| crystal | space group | system | functional | remark | result | measured |
|---|---|---|---|---|---|---|
| trigonal GeSi2Sn | No. 156 | at 1.5 GPa | r²SCAN | - | electronic density of states near the Fermi level (within about 0.2 eV) 0.083 states/eV per atom | - |
| tetragonal In2PbSn | No. 119 | +2% uniaxial strain along [010] | r2SCAN+rVV10 | - | V/N 27.5 Å³/atom | - |
| TaW2MoP4 | P3m1 | - | PBEsol | - | heat of formation -0.69 eV/atom | - |
| orthorhombic C2Mo2NNb | No. 38 | - | PBEsol | - | V/N 10.4 Å³/atom | - |
| orthorhombic GeLaNi4 | No. 65 | - | LDA | - | electronic density of states near the Fermi level (within about 0.4 eV) 0.671 states/eV per atom | - |
| monoclinic Ag2CO3 | - | - | BEEF-vdW | - | heat of formation -0.82 eV/atom | formation enthalpy = -506.14 kJ/mol (298 K) |
| orthorhombic GeSi2Y2 | No. 71 | - | vdW-DF3-opt1 | - | V/N 20.3 Å³/atom | - |
| monoclinic AlNbO4 | - | +2% biaxial strain in the (001) plane | LDA | - | strain energy 11.23 meV/atom; average in-plane normal stress (+ tensile, − compressive) 7.479 GPa | - |
| monoclinic Au8Cu3Mn | No. 12 | - | r²SCAN | - | V/N 15.9 Å³/atom | - |
| orthorhombic NbPt2Rh2TiZn2 | No. 21 | - | PBEsol | - | ΘD (elastic) 354.9 K | - |
| monoclinic Ga3NPSb | No. 8 | - | r²SCAN | - | heat of formation -0.09 eV/atom | - |
| tetragonal CuMg4Zn | No. 97 | - | PET-OMat-S (machine-learned potential) | - | bulk modulus K 49 GPa | - |
| trigonal La2Na2SSe3 | No. 156 | - | evGW0@r2SCAN | - | computed band gap 3.32 eV | - |
| tetragonal Au3Nb | No. 123 | - | HSE06 | doubtful: it includes the strain energy of another functional's geometry | heat of formation -0.10 eV/atom | - |
| Ca8SnGeP2 | I4/mmm | - | AM05 | - | V/N 29.1 Å³/atom | - |
| hexagonal NiSn | No. 194 | - | HSE06 | - | V/N 16.9 Å³/atom | volume = 18.18 Å³/atom (diffraction) |
| NiAlGe | P4/nmm | - | PBEsol | - | V/N 14.2 Å³/atom | - |
| tetragonal Ca4Zn | No. 139 | - | vdW-DF3-opt1 | - | computed band gap 0.00 eV | - |
| cubic RhRuTa2 | No. 225 | - | PBEsol | - | V/N 15.6 Å³/atom | - |
| hexagonal KNaPRb | No. 186 | - | r²SCAN | - | heat of formation -0.38 eV/atom | - |
| orthorhombic Bi2NbTa | No. 25 | - | r²SCAN | - | heat of formation 0.40 eV/atom | - |
| tetragonal Au5PZr | No. 123 | - | HSE06 | - | lowest zone-center optical phonon frequency (negative if imaginary) -78.13 cm-1 | - |
| orthorhombic IrPt3 | No. 47 | - | PET-OMAD-S (machine-learned potential) | - | bulk modulus K 293 GPa | - |
| tetragonal Hg2S5Sn2Zn | No. 119 | - | r²SCAN | - | hole effective mass (harmonic mean over directions) 0.719 m₀ | - |
| tetragonal As4CdSi2Zn | No. 82 | +2% biaxial strain in the (100) plane | PBEsol+D3 | without LO-TO splitting | highest-frequency Γ mode without LO–TO splitting 397 cm-1 | - |
| MgSnP2 | I-42d | +3.6% uniaxial strain along [110] | r2SCAN+D3(BJ)-ATM | without LO-TO splitting | highest-frequency Γ mode without LO–TO splitting 361 cm-1 | - |
| tetragonal Cu2GaPSe4 | No. 121 | - | r2SCAN+rVV10 | - | V/N 22.2 Å³/atom | - |
| trigonal AgAlCo2 | No. 156 | +2% uniaxial strain along [1-100], other dimensions held | SevenNet-l3i5 (machine-learned potential) | - | lowest zone-center optical phonon frequency (negative if imaginary) 56.16 cm-1 | - |
| tetragonal BaIn2O2 | No. 141 | on the lattice of BaAu2O2 | PBEsol+U | - | electronic density of states near the Fermi level (within about 0.2 eV) 0.633 states/eV per atom | - |
| rhombohedral Be3S3Se2Zn2 | No. 160 | - | HSE06 | - | computed band gap 2.88 eV | - |
| orthorhombic GeNbTi | No. 59 | on the lattice of TiMoGe | HSE06 | - | computed band gap 0.00 eV | - |
| monoclinic AuIn | No. 12 | - | PBEsol | - | electronic density of states near the Fermi level (within about 0.2 eV) 0.354 states/eV per atom; average Fermi velocity 12.74 10⁵ m/s; polycrystalline shear modulus in the Voigt-Reuss-Hill approximation 10.07 GPa; Hill-averaged Young's modulus 28.31 GPa; Poisson's ratio from the Hill-averaged bulk and shear moduli 0.406; longitudinal wave speed cL in a polycrystal 2.313 km/s | - |